DFT results

rock-salt indium monophosphide (Fm-3m, cubic), -0.5% equibiaxial strain in (001) by DFT-HSE06 => calculated E_gap 0.00 eV [experimental value: InP (phase not stated): band gap 1.35 eV (direct, unstrained)]
cubic Rb₂CoF₆ (Fm-3m, cubic), -3.6% uniaxial strain parallel to [001] by DFT-HSE06 => calculated E_gap 2.52 eV
orthorhombic MnPt₂Al (Cmmm, orthorhombic), +3% equibiaxial strain in (010) by PBEsol+SOC (remark: not the ground state) => calculated E_gap 0.00 eV
trigonal Cd₂MgSSe₂ (P-3m1, trigonal) by DFT-PBEsol => calculated E_gap 0.31 eV
BaNiBiO6 (P312) by mTASK => calculated E_gap 0.00 eV
rhombohedral Ba₃Y₄O₉ (R3, rhombohedral), (10-10) biaxial strain, ε_∥ = +2%, ε_⊥ = 0 by DFT-HSE06 => calculated E_gap 4.80 eV [experimental value: unstrained Ba3Y4O9 (R3): band gap 5.59 eV (powder, diffuse reflectance)]
Co2Pd6Ni (Fmmm), +0.75% biaxial strain in the (001) plane by DFT-r2SCAN => calculated E_gap 0.00 eV
zinc-blende boron nitride, +1% equibiaxial strain in (111) by PBE0 => calculated E_gap 6.54 eV [experimental value: unstrained BN (zincblende, F-43m): band gap 6.4 eV (300 K)]
monoclinic PbSi₆C₃Ge₄ (Cm, monoclinic) by MS1 => calculated E_gap 0.00 eV
hexagonal SbSe₂ (P6₃/mmc, hexagonal) by r2SCAN+rVV10 => calculated E_gap 0.00 eV
triclinic C₃H₅N₉ (P-1, triclinic) by HSE06+D3 => calculated E_gap 4.64 eV
Nb2Co2GaAs (I-42d) by SCAN => calculated E_gap 0.96 eV